{"compound": "GeF4", "space_group": "I-43m", "system": "at a pressure of 3 GPa", "method": "r²SCAN+D3(BJ)", "remark": "doubtful: two programs disagree under rev-vdW-DF2", "volume [Å³ per atom]": 12.9, "observed": "GeF4 (I-43m) at ambient pressure: volume = 16.50 Å³/atom (diffraction)"}
{"compound": "CsLi2AsI6", "space_group": "R-3", "method": "r2SCAN", "volume [Å³ per atom]": 43.5}
{"compound": "Cd2Hg3S2Te3", "space_group": "Cm", "method": "PBEsol", "volume [Å³ per atom]": 30.4}
{"compound": "Au4Ga3Bi3", "space_group": "P3m1", "system": "-1% biaxial strain in the (0001) plane", "method": "r2SCAN", "volume [Å³ per atom]": 23.3}
{"compound": "orthorhombic tridymite (SiO2)", "space_group": "C2221", "system": "-2% uniaxial strain along [100]", "method": "PET-OMat-S (machine-learned potential)", "volume [Å³ per atom]": 15.2, "observed": "unstrained SiO2 (C2221): volume = 15.08 Å³/atom (diffraction)"}
{"compound": "Bi2AuCuSr4", "space_group": "P4/mmm", "method": "optB88-vdW", "volume [Å³ per atom]": 31.4}
{"compound": "Al4InP4Sb", "space_group": "R3m", "system": "(0001) in-plane biaxial strain of +1%", "method": "r2SCAN", "volume [Å³ per atom]": 23.5}
{"compound": "double perovskite TaAlSr2O6", "method": "HSE06", "volume [Å³ per atom]": 11.8}
{"compound": "SnCa6Sr6Si5", "space_group": "P-6", "system": "(0001) in-plane biaxial strain of +1.5%", "method": "r2SCAN", "volume [Å³ per atom]": 31.9}
{"compound": "InPd3Ag3Sb", "space_group": "Imm2", "system": "(010) in-plane biaxial strain of -1.2%", "method": "r2SCAN", "volume [Å³ per atom]": 17.3}
{"compound": "Bi3As5Te6", "space_group": "Pm", "system": "(001) in-plane biaxial strain of -1%", "method": "PBEsol", "volume [Å³ per atom]": 28.0}
{"compound": "Ta2TiMoSi4", "space_group": "Pmm2", "system": "+1% uniaxial strain along [010]", "method": "r2SCAN", "volume [Å³ per atom]": 15.3}
{"compound": "SnPb3S4", "space_group": "C2/c", "system": "uniaxially strained by -1.5% along [001]", "method": "PBEsol", "volume [Å³ per atom]": 25.0}
{"compound": "C4H5F3O3", "space_group": "P-1", "system": "at 6 GPa", "method": "rVV10", "volume [Å³ per atom]": 7.8}
{"compound": "B2PAs", "space_group": "P3m1", "method": "PET-OMat-S (machine-learned potential)", "volume [Å³ per atom]": 12.9}
{"compound": "ordered Mg0.75Zn0.25O", "space_group": "Pmmm", "system": "(100) in-plane biaxial strain of +1%", "method": "rigid-ion Morse (force field)", "volume [Å³ per atom]": 9.5}